{"formula": "ordered Hf₀.₇₅Ti₀.₂₅O₂", "sg": "Amm2, orthorhombic", "xc": "r2SCAN", "calculated E_gap [eV]": 3.17}
{"formula": "MgZnO2", "sg": "P3m1", "xc": "PBE", "unit-cell edge length a [angstrom]": 3.300, "cell parameter along the c axis [angstrom]": 5.208, "ρ_calc [g/cm³]": 4.114, "average nearest-neighbor distance [angstrom]": 1.996, "minimum first-shell distance around Zn [angstrom]": 2.009, "longest center-to-vertex distance in the Zn coordination polyhedron [angstrom]": 2.010}
{"formula": "Al₃Cu₃Ni₂", "sg": "C2/m, monoclinic", "case": "+3% (010) biaxial strain", "xc": "LDA", "calculated E_gap [eV]": 0.00}
{"formula": "CoRu₂Ta", "sg": "P4/mmm, tetragonal", "xc": "PBE", "formation enthalpy [eV/atom]": -0.19}
{"formula": "AlInSc₂O₆", "sg": "P6̄m2, hexagonal", "case": "lattice parameters set to Sc₂YAlO₆ values", "xc": "HSE06", "calculated E_g (direct) [eV]": 4.082}
{"formula": "2H-AlCuO₂", "measured": "AlCuO2 (R-3m): electronic permittivity = 3.6 (single crystal, along c, refractive index from interference fringes)", "xc": "PBEsol", "wavenumber of the lowest-lying optical phonon at the Brillouin zone centre (negative if imaginary) [cm⁻¹]": 72.56, "mean clamped-ion dielectric constant": 5.652, "direction-averaged n(0)": 2.377, "birefringence Δn (n_e − n_o)": -0.348}
{"formula": "ordered W₀.₅Mo₀.₅N", "sg": "P3m1, trigonal", "case": "at 4 GPa", "xc": "PBEsol", "relative change in volume ΔV/V_0 [%]": -0.996}
{"formula": "rutile SnO₂", "measured": "volume = 11.92 Å³/atom (diffraction)", "xc": "PET-OMat-S (machine-learned potential)", "mean atomic volume [Å³/atom]": 12.6}